formula & space group & case & theory & remark & result & experiment \\
\hline
rhombohedral LuTiN$_2$ & R$\bar{3}$m & - & PET-MAD-S 1.6 (machine-learned potential) & - & formation energy per atom -1.99 eV atom⁻¹ & - \\
Fe6InPb5 & Imm2 & - & r²SCAN & - & density of states within about 0.4 eV of the Fermi energy 0.540 states/eV per atom; degree of spin polarisation around E$_F$ -24.82 %; maximum zone-centre vibrational frequency of the computational cell 232.2 cm⁻¹; maximum atom-resolved spin moment 2.843 μB; ΔE$_{mix}$ vs. P6/mmm FeIn and P6/mmm FePb -8.945 meV per atom & - \\
Al4N3Sb & Pmm2 & on the lattice of Al4N3As & PBEsol & - & lowest optical-branch frequency at the BZ center (negative for an imaginary mode) 108.0 cm⁻¹ & - \\
orthorhombic ZnGeN2 & Pna21 & +2% uniaxial strain along [100], other dimensions held & r²SCAN & - & lowest optical-branch frequency at the BZ center (negative for an imaginary mode) 130.3 cm⁻¹; mean clamped-ion dielectric constant 5.599; long-wavelength index of refraction (isotropic average) 2.366 & ZnGeN2 (Pna21): refractive index 2.46 (film, at 632.8 nm, along c, ellipsometry) \\
VPd2Pt & P4/mmm & -2.4% biaxial strain in the (100) plane, other dimensions held & HISS & - & calculated bandgap energy 0.00 eV & - \\
monoclinic Ta$_2$WO$_8$ & Cm & +2.25% biaxial strain in the (001) plane & r²SCAN & - & cell volume per atom 14.3 Å^3/atom & - \\
orthorhombic Sc$_3$Bi$_2$Se & Immm & - & PET-OMAD-S (machine-learned potential) & - & incompressibility 69 GPa & - \\
tetragonal RbNa$_2$NbO$_4$ & I$\bar{4}$2m & - & r²SCAN & doubtful & harmonic mean of the directional hole effective masses 4.064 m_0 & - \\
Nb3Pb & Cmcm & - & HSE06 & - & calculated bandgap energy 0.00 eV & Nb3Pb (A15, Pm-3n): band gap 0 eV (a metal, no gap) \\
trigonal SrYZn$_2$Ga$_2$ & P$\bar{3}$m1 & - & PBEsol & - & formation energy per atom -0.52 eV atom⁻¹ & - \\
monoclinic Fr$_2$Ga$_2$Bi$_2$O & C2/m & - & r2SCANh & - & cell volume per atom 33.5 Å^3/atom & - \\
tetragonal MgSiSb$_2$ & I$\bar{4}$2d & - & HSE06 & - & formation energy per atom -0.12 eV atom⁻¹ & - \\
tetragonal Be$_2$CdZnTe$_4$ & I$\bar{4}$ & - & HSE06 & - & calculated bandgap energy 2.82 eV & - \\
Pd & - & +2.4% uniaxial strain along [110] & rSCAN & - & density of states within about 0.2 eV of the Fermi energy 2.134 states/eV per atom; average Fermi velocity 2.956 10⁵ m/s; direction-averaged ω$_p$ 7.354 eV; directionally averaged resistivity–mean free path product 4.334 10⁻¹⁶ Ω m²; E(ε) − E(0) 2.633 meV per atom; uniaxial stress (+ tensile, − compressive) 2.077 GPa & unstrained Pd (Fm-3m): plasma energy 5.46 eV (Drude fit by eye to infrared optical constants) \\
hexagonal Mo$_4$GaGeC$_2$ & P$\bar{6}$m2 & - & PET-OMat-S (machine-learned potential) & - & G$_{Hill}$ 79.11 GPa; polycrystalline Young's modulus (Hill) 208.9 GPa; C$_{11}$ 271.1 GPa; C$_{12}$ 125.9 GPa; C$_{13}$ 170.3 GPa; C$_{33}$ 276.7 GPa & - \\
tetragonal ordered AlP$_{0.8}$Sb$_{0.2}$ & I$\bar{4}$m2 & - & r²SCAN & - & cell volume per atom 22.1 Å^3/atom & - \\